Computed values

1. tetragonal CsGaF4 (space group No. 119): DFT-r2SCAN single-crystal elastic constant C13 13.80 GPa, single-crystal elastic constant C33 25.33 GPa, single-crystal elastic constant C44 10.91 GPa, Poisson's ratio (Hill) 0.301, longitudinal wave speed cL in a polycrystal 2.784 km s⁻¹, polycrystalline transverse sound velocity 1.484 km s⁻¹
2. InGaS2 (space group P63mc): PBE+D3(BJ) single-crystal elastic constant C13 11.06 GPa, single-crystal elastic constant C33 38.60 GPa, single-crystal elastic constant C44 9.69 GPa
3. tetragonal Ga2AlP3 (space group No. 119): DFT-PBEsol single-crystal elastic constant C13 61.08 GPa, single-crystal elastic constant C33 130.3 GPa, single-crystal elastic constant C44 63.02 GPa, Poisson's ratio (Hill) 0.253, Vickers hardness (empirical model) 7.515 GPa, longitudinal wave speed cL in a polycrystal 6.562 km s⁻¹
4. rhombohedral BiSbSTe2 (space group No. 160): PBE+D3(BJ) single-crystal elastic constant C13 27.36 GPa, single-crystal elastic constant C33 48.98 GPa, single-crystal elastic constant C44 34.37 GPa, Poisson's ratio (Hill) 0.251
5. trigonal CdZn5STe5 (space group No. 156): DFT-r2SCAN single-crystal elastic constant C13 29.10 GPa, single-crystal elastic constant C33 102.7 GPa, single-crystal elastic constant C44 18.31 GPa, Poisson's ratio (Hill) 0.309, longitudinal wave speed cL in a polycrystal 3.798 km s⁻¹, polycrystalline transverse sound velocity 1.997 km s⁻¹
6. ReSSe (space group R3m): rev-vdW-DF2 single-crystal elastic constant C13 33.19 GPa, single-crystal elastic constant C33 51.51 GPa, single-crystal elastic constant C44 7.71 GPa, Poisson's ratio (Hill) 0.298
7. rhombohedral B2NP (space group No. 160): DFT-PBE single-crystal elastic constant C13 71.32 GPa, single-crystal elastic constant C33 599.8 GPa, single-crystal elastic constant C44 180.1 GPa
8. trigonal strontium hafnium sulfide (space group No. 156): DFT-PBEsol single-crystal elastic constant C13 50.38 GPa, single-crystal elastic constant C33 76.02 GPa, single-crystal elastic constant C44 40.30 GPa
9. tetragonal HfNbC2 (space group No. 123): vdW-DF single-crystal elastic constant C13 107.8 GPa, single-crystal elastic constant C33 562.4 GPa, single-crystal elastic constant C44 173.0 GPa, Poisson's ratio (Hill) 0.202, longitudinal wave speed cL in a polycrystal 7.125 km s⁻¹, polycrystalline transverse sound velocity 4.356 km s⁻¹
10. trigonal Ba2Bi2Se5 (space group No. 164): rev-vdW-DF2 single-crystal elastic constant C13 27.24 GPa, single-crystal elastic constant C33 50.50 GPa, single-crystal elastic constant C44 29.44 GPa, Poisson's ratio (Hill) 0.263
11. tetragonal InAuP2 (space group No. 115): DFT-PBE single-crystal elastic constant C13 47.46 GPa, single-crystal elastic constant C33 52.78 GPa, single-crystal elastic constant C44 17.93 GPa, Poisson's ratio (Hill) 0.338, longitudinal wave speed cL in a polycrystal 3.719 km s⁻¹, polycrystalline transverse sound velocity 1.840 km s⁻¹
12. tetragonal ZrZn2In (space group No. 123): DFT-PBE single-crystal elastic constant C13 59.04 GPa, single-crystal elastic constant C33 139.5 GPa, single-crystal elastic constant C44 62.05 GPa, Poisson's ratio (Hill) 0.242, longitudinal wave speed cL in a polycrystal 4.692 km s⁻¹, polycrystalline transverse sound velocity 2.737 km s⁻¹
13. trigonal PdPtSe2 (space group No. 164): DFT-PBEsol single-crystal elastic constant C13 112.7 GPa, single-crystal elastic constant C33 201.8 GPa, single-crystal elastic constant C44 5.27 GPa, Poisson's ratio (Hill) 0.465, longitudinal wave speed cL in a polycrystal 3.782 km s⁻¹, polycrystalline transverse sound velocity 0.965 km s⁻¹
14. rhombohedral Li2NbAsO6 (space group No. 148): DFT-PBE single-crystal elastic constant C13 95.90 GPa, single-crystal elastic constant C33 303.0 GPa, single-crystal elastic constant C44 130.5 GPa, Poisson's ratio (Hill) 0.201, longitudinal wave speed cL in a polycrystal 8.183 km s⁻¹, polycrystalline transverse sound velocity 5.006 km s⁻¹
15. tetragonal KLaMoO4 (space group No. 129): DFT-PBEsol single-crystal elastic constant C13 57.76 GPa, single-crystal elastic constant C33 148.8 GPa, single-crystal elastic constant C44 30.95 GPa, maximum site-projected spin moment 0.414 μ_B, Poisson's ratio (Hill) 0.306, longitudinal wave speed cL in a polycrystal 5.322 km s⁻¹
16. tetragonal yttrium tantalate (space group No. 109): DFT-PBE single-crystal elastic constant C13 112.2 GPa, single-crystal elastic constant C33 375.5 GPa, single-crystal elastic constant C44 77.46 GPa, Poisson's ratio (Hill) 0.331, longitudinal wave speed cL in a polycrystal 6.217 km s⁻¹, polycrystalline transverse sound velocity 3.128 km s⁻¹
17. tetragonal In2PAs (space group No. 115): DFT (LDA) (remark: doubtful) single-crystal elastic constant C13 46.19 GPa, single-crystal elastic constant C33 83.05 GPa, single-crystal elastic constant C44 35.37 GPa
18. LiAsO2 (space group R-3m): DFT-PBE single-crystal elastic constant C13 43.37 GPa, single-crystal elastic constant C33 150.1 GPa, single-crystal elastic constant C44 31.93 GPa, Poisson's ratio (Hill) 0.297, longitudinal wave speed cL in a polycrystal 5.998 km s⁻¹, polycrystalline transverse sound velocity 3.220 km s⁻¹
19. tetragonal Ca2SbF (space group No. 123): RPBE single-crystal elastic constant C13 17.02 GPa, single-crystal elastic constant C33 93.11 GPa, single-crystal elastic constant C44 24.75 GPa, Poisson's ratio (Hill) 0.229, longitudinal wave speed cL in a polycrystal 4.963 km s⁻¹, polycrystalline transverse sound velocity 2.943 km s⁻¹
20. rhombohedral AuSbSSe (space group No. 160): PBE+D3 single-crystal elastic constant C13 53.37 GPa, single-crystal elastic constant C33 160.5 GPa, single-crystal elastic constant C44 0.95 GPa, Poisson's ratio (Hill) 0.440
21. tetragonal HfZn2Al (space group No. 123), on the lattice of HfZn2Ga: DFT-PBEsol single-crystal elastic constant C13 73.31 GPa, single-crystal elastic constant C33 195.9 GPa, single-crystal elastic constant C44 85.59 GPa, Poisson's ratio (Hill) 0.234, longitudinal wave speed cL in a polycrystal 5.018 km s⁻¹, polycrystalline transverse sound velocity 2.958 km s⁻¹
22. Ag2AlGaSe4 (space group I-4): DFT-PBE single-crystal elastic constant C13 43.91 GPa, single-crystal elastic constant C33 62.55 GPa, single-crystal elastic constant C44 22.66 GPa
23. Ba3ZrRu2O9 (space group P-3m1): DFT-PBE single-crystal elastic constant C13 105.2 GPa, single-crystal elastic constant C33 268.9 GPa, single-crystal elastic constant C44 97.79 GPa
24. ZrTe2 (space group P-3m1): PBE+D3(BJ) single-crystal elastic constant C13 16.03 GPa, single-crystal elastic constant C33 62.69 GPa, single-crystal elastic constant C44 24.68 GPa, Poisson's ratio (Hill) 0.197
25. tetragonal ZrMoC2 (space group No. 123): DFT-r2SCAN single-crystal elastic constant C13 120.0 GPa, single-crystal elastic constant C33 619.0 GPa, single-crystal elastic constant C44 171.3 GPa, Poisson's ratio (Hill) 0.227, longitudinal wave speed cL in a polycrystal 8.350 km s⁻¹, polycrystalline transverse sound velocity 4.961 km s⁻¹
26. WMoS2Se2 (space group P-6m2): GFN1-xTB (tight binding) (remark: doubtful: it relaxed to a cell whose proportions differ from the given one's by over 8%) single-crystal elastic constant C13 10.71 GPa, single-crystal elastic constant C33 90.43 GPa, single-crystal elastic constant C44 11.97 GPa
27. Na4HgAs2 (space group R-3m): DFT-PBEsol single-crystal elastic constant C13 9.29 GPa, single-crystal elastic constant C33 56.13 GPa, single-crystal elastic constant C44 5.21 GPa, Poisson's ratio (Hill) 0.291, longitudinal wave speed cL in a polycrystal 3.103 km s⁻¹, polycrystalline transverse sound velocity 1.686 km s⁻¹
28. AlNbC2 (space group R-3m): DFT-PBE single-crystal elastic constant C13 121.4 GPa, single-crystal elastic constant C33 432.2 GPa, single-crystal elastic constant C44 81.19 GPa, intraband plasma frequency ωp (isotropic average) 4.757 eV, free-carrier plasma energy in the ab plane 4.877 eV, Drude plasma frequency for light polarized along c 4.508 eV
29. Al3As2Sb (space group P3m1): DFT-PBE single-crystal elastic constant C13 30.07 GPa, single-crystal elastic constant C33 121.7 GPa, single-crystal elastic constant C44 30.85 GPa, Poisson's ratio (Hill) 0.254, Vickers hardness (empirical model) 5.287 GPa, longitudinal wave speed cL in a polycrystal 5.288 km s⁻¹
30. CdI2-type platinum diselenide: DFT (LDA) single-crystal elastic constant C13 53.35 GPa, single-crystal elastic constant C33 69.59 GPa, single-crystal elastic constant C44 42.78 GPa, Poisson's ratio (Hill) 0.281; vs experiment: PtSe2 (layered, P-3m1): C33 = 31.8 GPa (film, low-frequency Raman and coherent phonon spectroscopy)
31. Hg2Be2S3Se (space group P3m1): DFT-PBE single-crystal elastic constant C13 42.57 GPa, single-crystal elastic constant C33 149.5 GPa, single-crystal elastic constant C44 22.46 GPa, Poisson's ratio (Hill) 0.322, longitudinal wave speed cL in a polycrystal 3.979 km s⁻¹, polycrystalline transverse sound velocity 2.040 km s⁻¹
32. hexagonal MoSeTe (space group No. 186): r²SCAN+rVV10 single-crystal elastic constant C13 11.99 GPa, single-crystal elastic constant C33 48.33 GPa, single-crystal elastic constant C44 17.39 GPa, Poisson's ratio (Hill) 0.209